Simulation summary

At the B3PW91 level, Li substituting for Ga in wolframite-type GaTaO4 in P2/c (1 in 4) shows a computed widest gap near the Fermi level of 3.887 eV, a computed gap between filled and empty levels of 0.000 eV, a net spin moment of the cell of 2 μB and a largest spin moment on one atom of 0.395 μB. Experiment gives undoped GaTaO4 (P2/c) a band gap of 4.61 eV (powder, diffuse reflectance).

According to DFT-r2SCAN, mercury replacing aluminum (site 2 of 2) in Ga3Al4N7 in C2/m (sublattice concentration 1/16) has a net spin moment of the cell of 1 μB and a largest spin moment on one atom of 0.176 μB.

At the DFT-HSE06 level, the neutral ruthenium vacancy (site 3 of 3) in Ru5CoAl6 in P4/mmm (24-atom cell, chemical potentials of the pure elements) (remark: doubtful: it includes the strain energy of another functional's geometry) shows a formation energy of 1.50 eV.

According to DFT-r2SCAN, the (11-20) facet of AgCu in R-3m (6.9 Å thick) has a work function of 4.16 eV.

At the vdW-DF-C09 level, NbSiSb in P4/nmm shows a density of states within about 0.2 eV of the Fermi level of 0.183 states/eV per atom.

According to DFT-r2SCAN, neutral antisite zinc on the nickel sublattice in ScNiZn3 in Pm-3m (30-atom cell, chemical potentials of the pure elements) has a formation energy of 0.16 eV.

According to RS-DDH, neutral antisite silver on the zirconium sublattice in CsRbAg2ZrTe4 in P2 (36 atoms per supercell) has a computed widest gap near the Fermi level of 1.680 eV, a net spin moment of the cell of 3 μB and a largest spin moment on one atom of 0.388 μB.

According to DFT-HSE06, the (001) facet of Au8Cu in I4/mmm (5.9 Å thick) (remark: doubtful: it includes the strain energy of another functional's geometry) has a surface energy of 1.05 J/m2.